{"compound": "BrCl5Cs2Ni", "space_group": "I4mm, tetragonal", "method": "HSE", "calculated widest gap near the Fermi level [eV]": 4.747, "calculated gap between filled and empty levels [eV]": 1.527}
{"compound": "CaPS3", "space_group": "P21/c, monoclinic", "system": "I substituting for S (site 3 of 3), 1 in 24", "method": "HSE", "calculated widest gap near the Fermi level [eV]": 1.502, "calculated gap between filled and empty levels [eV]": 1.226, "net spin moment of the cell [μB]": 1, "largest spin moment on one atom [μB]": 0.238}
{"compound": "Ga3In2P3S3", "space_group": "Pm, monoclinic", "system": "neutral P vacancy defect (next to 4 Ga), 33-atom cell", "method": "GGA-PBEsol", "remark": "doubtful", "calculated widest gap near the Fermi level [eV]": 0.254}
{"compound": "Na2LiRhH6", "space_group": "P-3m1", "system": "neutral Li vacancy, 60-atom cell", "method": "HSE", "calculated widest gap near the Fermi level [eV]": 3.812, "calculated gap between filled and empty levels [eV]": 0.000}
{"compound": "Gd3O6Y", "space_group": "R-3, rhombohedral", "method": "HSE", "calculated widest gap near the Fermi level [eV]": 5.459, "calculated gap between filled and empty levels [eV]": 5.459, "largest spin moment on one atom [μB]": 6.921}
{"compound": "orthorhombic perovskite zinc metagermanate", "system": "Ag substituting for Ge, 1 in 8", "method": "GW (G0W0 from r2SCAN)", "remark": "doubtful", "calculated widest gap near the Fermi level [eV]": 1.568}
{"compound": "Li2O", "space_group": "Fm-3m", "system": "Ag substituting for Li, 1 in 32", "method": "B3LYP", "calculated widest gap near the Fermi level [eV]": 5.865, "calculated gap between filled and empty levels [eV]": 5.865, "experiment": "undoped Li2O (Fm-3m): band gap 8.0 eV (single crystal)"}
{"compound": "Cs2O3Sn2", "space_group": "R-3m, rhombohedral", "system": "neutral Cs vacancy defect (site 1 of 2), 28-atom cell", "method": "r²SCAN", "calculated widest gap near the Fermi level [eV]": 1.493, "calculated gap between filled and empty levels [eV]": 0.000}
{"compound": "CaPbSe4Sr2", "space_group": "P2/m, monoclinic", "method": "r²SCAN", "calculated widest gap near the Fermi level [eV]": 2.633, "calculated gap between filled and empty levels [eV]": 2.633}
{"compound": "YLuSc2O6", "space_group": "R3", "system": "neutral Y vacancy, 40-atom cell", "method": "DD-PBE0", "calculated widest gap near the Fermi level [eV]": 4.037, "calculated gap between filled and empty levels [eV]": 2.532, "net spin moment of the cell [μB]": 3, "largest spin moment on one atom [μB]": 0.733}
{"compound": "Al2BrClS2", "space_group": "Cm, monoclinic", "system": "Se substituting for S (site 2 of 2), 1 in 12", "method": "HSE06+D3(BJ)", "calculated widest gap near the Fermi level [eV]": 4.449, "calculated gap between filled and empty levels [eV]": 4.449}
{"compound": "Cs2Sr2AsSb", "space_group": "P4mm", "method": "HSE", "calculated widest gap near the Fermi level [eV]": 1.802, "calculated gap between filled and empty levels [eV]": 1.802}
{"compound": "GeHf2O8Sn", "space_group": "P2/m, monoclinic", "system": "neutral Ge antisite on the Hf site, 24-atom cell", "method": "DD-RSH-CAM+SOC", "calculated widest gap near the Fermi level [eV]": 4.782, "calculated gap between filled and empty levels [eV]": 4.782}
{"compound": "In4GaN5", "space_group": "R3m", "system": "Sb substituting for N (site 5 of 5), 1 in 15", "method": "LC-ωPBE", "calculated widest gap near the Fermi level [eV]": 5.158, "calculated gap between filled and empty levels [eV]": 5.158, "experiment": "Ga0.2In0.8N (alloy, P63mc): band gap 0.98 eV (film, 10 K, photoluminescence)"}
{"compound": "potassium chromium disulfide", "space_group": "R3m, rhombohedral", "system": "Pb substituting for Cr, 1 in 7", "method": "HSE", "calculated widest gap near the Fermi level [eV]": 1.026, "calculated gap between filled and empty levels [eV]": 1.026, "net spin moment of the cell [μB]": 17, "largest spin moment on one atom [μB]": 3.026}
{"compound": "scheelite-type yttrium orthovanadate", "space_group": "I41/a, tetragonal", "system": "Er substituting for Y, 1 in 8", "method": "HSEsol", "remark": "doubtful", "calculated widest gap near the Fermi level [eV]": 4.317, "experiment": "undoped YVO4 (zircon, I41/amd): band gap 3.8 eV (single crystal, optical absorption and reflectance)"}
{"compound": "AlHfNbO6", "space_group": "P42nm, tetragonal", "system": "neutral Nb vacancy defect, 36-atom cell", "method": "HSE", "calculated widest gap near the Fermi level [eV]": 1.908, "calculated gap between filled and empty levels [eV]": 1.908, "net spin moment of the cell [μB]": 5, "largest spin moment on one atom [μB]": 1.111}
{"compound": "HgAsP", "space_group": "R3m", "method": "HSE", "calculated widest gap near the Fermi level [eV]": 0.751, "calculated gap between filled and empty levels [eV]": 0.751}
{"compound": "HfMgO12Sc6", "space_group": "C2, monoclinic", "system": "neutral Hf antisite on the Sc site (site 2 of 4), 40-atom cell", "method": "HSE", "calculated widest gap near the Fermi level [eV]": 3.944, "calculated gap between filled and empty levels [eV]": 1.164, "net spin moment of the cell [μB]": 1, "largest spin moment on one atom [μB]": 0.201}
{"compound": "BaCl4Pd", "space_group": "Pbcn, orthorhombic", "method": "GGA-PBEsol", "calculated widest gap near the Fermi level [eV]": 2.464, "calculated gap between filled and empty levels [eV]": 1.343}
{"compound": "cadmium silicon phosphide", "space_group": "I-42d, tetragonal", "system": "Mn substituting for Cd, 1 in 10", "method": "r2SCANh", "calculated widest gap near the Fermi level [eV]": 1.950, "calculated gap between filled and empty levels [eV]": 1.950, "net spin moment of the cell [μB]": 5, "largest spin moment on one atom [μB]": 4.367, "experiment": "undoped CdSiP2 (I-42d): band gap 2.2 eV"}
{"compound": "magnesium aluminate", "space_group": "Cmcm, orthorhombic", "system": "Sb substituting for Mg, 1 in 10", "method": "DD-r2SCANH", "remark": "doubtful", "calculated widest gap near the Fermi level [eV]": 3.570}
{"compound": "Br3LiSn", "space_group": "R3c, rhombohedral", "system": "Al substituting for Sn, 1 in 8", "method": "HSE06+SOC", "calculated widest gap near the Fermi level [eV]": 2.056, "calculated gap between filled and empty levels [eV]": 2.056, "net spin moment of the cell [μB]": 0.998, "largest spin moment on one atom [μB]": 0.267, "largest orbital moment on one atom, in size [μB]": 0.002}
{"compound": "MgHg4Zn3S8", "space_group": "P3m1", "method": "DD-RSH-CAM", "calculated widest gap near the Fermi level [eV]": 1.837, "calculated gap between filled and empty levels [eV]": 1.837}